Simulation summary

| crystal | space group | system | expt. | theory | computed E_g [eV] |
|---|---|---|---|---|---|
| ordered In0.75Ga0.125Al0.125N | P3m1, #156 | under uniaxial strain of -4.5% in the [0001] direction | - | DFT-PBE | 0.48 |
| BiTeI | - | sheet, +1% biaxial strain in its plane | - | HSE03 | 1.89 |
| TiSnBa2O6 | P4/mmm, #123 | lattice parameters set to Pb2SnTiO6 values | - | PBEsol0 | 4.08 |
| GeBi4Te7 | P-3m1, #164 | - | band gap 0.17 eV (layered, alternating Bi2Te3 quintuple and GeBi2Te4 septuple layers, PbBi4Te7 type, single crystal, 23 K, ARPES) | HSE03 | 0.64 |
| TiCu | Amm2 | - | - | DFT-PBEsol | 0.00 |
| Ag2PbGeTe4 | Ama2 | -0.8% biaxial strain in the (001) plane | - | DFT-PBEsol | 0.23 |
| SnNbBa2O6 | P4/mmm, #123 | pressure: 12 GPa | - | DFT-PBEsol | 0.00 |
| AlRuLa2O6 | P4/mmm, #123 | - | - | LAK | 0.00 |
| β-divanadium nitride | P-31m, #162 | under uniaxial strain of +1% in the [11-20] direction | - | optB88-vdW | 0.00 |
| SrSnF4 | P4/nmm | - | - | DFT-r2SCAN | 3.83 |
| AgNaO | F-43m, #216 | (001) biaxial strain, ε = -1% | - | PBE0 | 0.83 |
| LuTaO4 (lutetium tantalate) | P-4m2, #115 | - | - | DFT-PBE | 2.15 |
| Sn2CoCu5 | Pmm2, #25 | pressure: 10 GPa | - | DFT-PBE | 0.00 |
| ZrGeO4 (zirconium germanate) | Cmmm, #65 | - | - | DFT-PBE | 1.42 |
| WMo3O12 | Pm | +1.5% biaxial strain in the (001) plane, other dimensions held | - | PBE0 | 3.57 |
| cinnabar-type HgSe | P3221 | on the lattice of HgS | unstrained HgSe (F-43m): band gap 0.0 eV (zero-gap material) | GW (G0W0 from PBE) | 0.86 |